Simulation summary

Q: What does SevenNet-l3i5 (machine-learned potential) give for Mg2AlBiO6 (space group R3)?
A: The cell volume per atom is 11.1 Å³/atom.

Task: estimate the rev-vdW-DF2 result for Sr2Au2PSb (space group Amm2).
Answer: cell volume per atom 26.1 Å³/atom

Task: estimate the PBEsol result for RbCd4P2As (space group R-3m) (+1.5% biaxial strain in the (0001) plane, other dimensions held).
Answer: ΔE vs. the undeformed cell 4.231 meV per atom and average in-plane stress (σ_xx + σ_yy)/2 (tensile > 0) 1.712 GPa

Q: What does HSE06 give for Ca2AlTaO6 (space group Fm-3m) (on the lattice of Sr2AlTaO6)?
A: The calculated E_gap is 5.13 eV.

Q: What does r²SCAN give for In2Al3GaP4Sb2 (space group Cm)?
A: The direction-averaged hole mass m_h (harmonic mean) is 0.211 m₀, the highest zone-center phonon frequency of the computed cell is 417.5 1/cm and the alloy formation enthalpy from the Cm parent compounds InGa2P2Sb and InAl2P2Sb is 1.564 meV per atom.

Task: estimate the LDA result for HfTiMn4 (space group F-43m).
Answer: calculated E_gap 0.00 eV

Q: What does PBEsol give for ScAl5N6 (space group P-4m2)?
A: The single-crystal elastic constant C33 is 266.3 GPa, the single-crystal elastic constant C44 is 96.30 GPa, the Poisson's ratio (Voigt–Reuss–Hill average) is 0.306, the speed of sound (longitudinal, polycrystalline) is 9.582 km s⁻¹, the v_t (polycrystal) is 5.068 km s⁻¹ and the θ_D from the mean sound velocity is 756.8 K.

Q: What does OFR2 give for Si2GeSn (space group P3m1) (at 0.5 GPa)?
A: The cell volume per atom is 23.6 Å³/atom.

Q: What does BEEF-vdW give for half-Heusler MgCuSb (space group F-43m)?
A: The formation enthalpy is -0.24 eV atom⁻¹.

Q: What does r²SCAN give for Be2Mg2STe3 (space group P-4m2)?
A: The formation enthalpy is -0.77 eV atom⁻¹.

Task: estimate the PBEsol result for ZrMoZn4 (space group F-43m).
Answer: density of states within about 0.2 eV of the Fermi energy 0.441 states/eV per atom

Task: estimate the r²SCAN result for Li2LaAlO4 (space group I-42m) (+1.6% biaxial strain in the (110) plane).
Answer: ΔE vs. the undeformed cell 3.104 meV per atom and average in-plane stress (σ_xx + σ_yy)/2 (tensile > 0) 2.678 GPa

Q: What does PBEsol give for FeCoSn2Si2 (space group C2)?
A: The formation enthalpy is -0.11 eV atom⁻¹.

Q: What does r²SCAN give for La2PtAl3 (space group R-3m) (at 0.5 GPa) (remark: without LO-TO splitting)?
A: The top zone-centre optical mode is 311 1/cm.

Q: What does LDA give for HfGeO4 (space group I4_1/amd)?
A: The electron effective mass m* is 0.47 m₀.

Task: estimate the HSE06 result for RbFeSe2 (space group C2/c).
Answer: shortest Fe–X distance (X in the first shell) 2.381 Å and longest Fe bond length in the first coordination shell 2.386 Å

Q: What does DD-RSH-CAM give for LiRuF6 (space group P312) (+2.4% biaxial strain in the (0001) plane)?
A: The net spin moment is 0.38 μ_B/atom.

Q: What does PBEsol give for Ti5Ni3 (space group P4/mmm)?
A: The density of states within about 0.2 eV of the Fermi energy is 1.090 states/eV per atom, the Hill-averaged shear modulus G_H is 48.29 GPa, the isotropic Young's modulus in the Voigt–Reuss–Hill (VRH) scheme is 131.2 GPa, the single-crystal elastic constant C11 is 219.0 GPa, the single-crystal elastic constant C12 is 104.7 GPa and the single-crystal elastic constant C13 is 142.9 GPa.

Q: What does HSE06 give for W (space group Pm-3n) (-1.5% biaxial strain in the (001) plane) (remark: without LO-TO splitting)?
A: The top zone-centre optical mode is 267 1/cm.

Task: estimate the optB88-vdW result for BaMgBiF (space group P4/nmm).
Answer: calculated E_gap 1.26 eV
As measured, it has a band gap of 0.9 eV (LaOAgS-type (1111) tetragonal, powder, diffuse reflectance).

Task: estimate the optB88-vdW result for LaSn2 (space group Fd-3m).
Answer: density of states within about 0.2 eV of the Fermi energy 0.875 states/eV per atom

Q: What does PBEsol give for Li2CdSnSe2Te2 (space group C2) (on the lattice of Li2CdGeSe2Te2) (remark: doubtful)?
A: The mean electronic dielectric constant ε_∞ is 7.906 and the direction-averaged n(0) is 2.812.

Q: What does r²SCAN give for K3Ta2BiO9 (space group P-3m1) (+2.25% biaxial strain in the (0001) plane, other dimensions held) (remark: doubtful: two programs disagree under PBEsol)?
A: The ΔE vs. the undeformed cell is 16.37 meV per atom.

Q: What does r²SCAN give for Ca4Ag3AuSb4 (space group Imm2)?
A: The density of states within about 0.4 eV of the Fermi energy is 0.082 states/eV per atom.

Q: What does v2-sregTM give for Mg2Y6Ga3Si (space group I4mm) (-1.6% biaxial strain in the (001) plane)?
A: The density of states within about 0.4 eV of the Fermi energy is 0.640 states/eV per atom.

Task: estimate the HSE06+D3 result for Zn2Al2Se3Te2 (space group P-3m1).
Answer: calculated minimum vertical band gap 1.550 eV

Q: What does LAK give for ScNb2Si (space group P4/mmm) (on the lattice of ScNb2Al) (remark: doubtful)?
A: The mean carrier speed at the Fermi energy is 3.094 10⁵ m/s.

Task: estimate the PET-MAD-S 1.6 (machine-learned potential) result for L12 ZrRh3 (space group Pm-3m) (+3.6% biaxial strain in the (111) plane).
Answer: ΔE vs. the undeformed cell 47.78 meV per atom and average in-plane stress (σ_xx + σ_yy)/2 (tensile > 0) 12.78 GPa

Task: estimate the HSE06+D3 result for InSCl (space group P3m1).
Answer: calculated E_gap 3.13 eV

Task: estimate the PBEsol result for MgCdGa4O8 (space group F-43m) (remark: without LO-TO splitting).
Answer: top zone-centre optical mode 728 1/cm

Q: What does optB88-vdW give for RbGeSbBr6 (space group P312) (remark: doubtful: it relaxed to a cell whose proportions differ from the given one's by over 8%)?
A: The θ_D from the mean sound velocity is 109.0 K.

Q: What does HSE06 give for NbReSe2Te2 (space group P3m1)?
A: The net spin moment is 0.27 μ_B/atom.